r²SCAN gives RbEuTa₂O₇ in P4/mmm a maximum local magnetic moment of 6.23 μB, a saturation magnetic polarisation J_s of 0.42 T and a modulus of the electron spin polarization P(E_F) of 100 %. r²SCAN gives CaCo₃O₆ in Cm (remark: the magnetic order is undecided) a maximum local magnetic moment of 0.29 μB, a saturation magnetic polarisation J_s of 0.00 T, a modulus of the electron spin polarization P(E_F) of 0.0 % and a min(E_non-FM) − E_FM of -1 meV per magnetic atom. r²SCAN gives bismuth manganite (BiMnO₃) in R3c a maximum local magnetic moment of 3.42 μB, a saturation magnetic polarisation J_s of 0.76 T and a modulus of the electron spin polarization P(E_F) of 100 %. In the lab, BiMnO3 (monoclinic perovskite, C2) shows an ordered moment of 3.2 μB (for Mn, 20 K, neutron powder diffraction). In the lab, BiMnO3 (monoclinic perovskite, C2/c) shows a saturation moment per atom of 0.72 μB. r²SCAN gives Ag₂CrO₂ in P-3m1 a maximum local magnetic moment of 2.31 μB, a saturation magnetic polarisation J_s of 0.50 T, a modulus of the electron spin polarization P(E_F) of 84 % and a min(E_non-FM) − E_FM of 12 meV per magnetic atom. r²SCAN predicts that CsCu₂F₇ in Pmma has a maximum local magnetic moment of 1.09 μB, a saturation magnetic polarisation J_s of 0.00 T and a min(E_non-FM) − E_FM of -253 meV per magnetic atom. GGA-PBE predicts that MnNi₃N in Pm-3m has a maximum local magnetic moment of 3.96 μB, a saturation magnetic polarisation J_s of 1.13 T, a modulus of the electron spin polarization P(E_F) of 63 % and a min(E_non-FM) − E_FM of 22 meV per magnetic atom. r²SCAN gives LiMn2AgAs2 in P4222 a maximum local magnetic moment of 4.15 μB, a saturation magnetic polarisation J_s of 0.00 T and a min(E_non-FM) − E_FM of -336 meV per magnetic atom. r²SCAN predicts that Na₂OsSbO₆ in C2/m has a maximum local magnetic moment of 1.33 μB, a saturation magnetic polarisation J_s of 0.00 T and a min(E_non-FM) − E_FM of -40 meV per magnetic atom. r²SCAN+U predicts that CrAsO4 in P-421m has a maximum local magnetic moment of 2.38 μB, a saturation magnetic polarisation J_s of 0.00 T and a min(E_non-FM) − E_FM of -19.5 meV per magnetic atom. r²SCAN+rVV10 gives rokühnite (FeCl₂·2H₂O) a maximum local magnetic moment of 3.38 μB, a saturation magnetic polarisation J_s of 0.00 T and a min(E_non-FM) − E_FM of -2 meV per magnetic atom. In the lab, it shows a saturation moment per atom of 0.4722 μB (in a saturating field, 4 K, static-field magnetization). r²SCAN+U gives wolframite-type manganese molybdate a maximum local magnetic moment of 4.11 μB, a saturation magnetic polarisation J_s of 0.00 T and a min(E_non-FM) − E_FM of -4 meV per magnetic atom. r²SCAN+rVV10 predicts that Gd₃(OH)₃S₃·H₂O in Cm has a maximum local magnetic moment of 6.89 μB, a saturation magnetic polarisation J_s of 0.00 T and a min(E_non-FM) − E_FM of -2 meV per magnetic atom.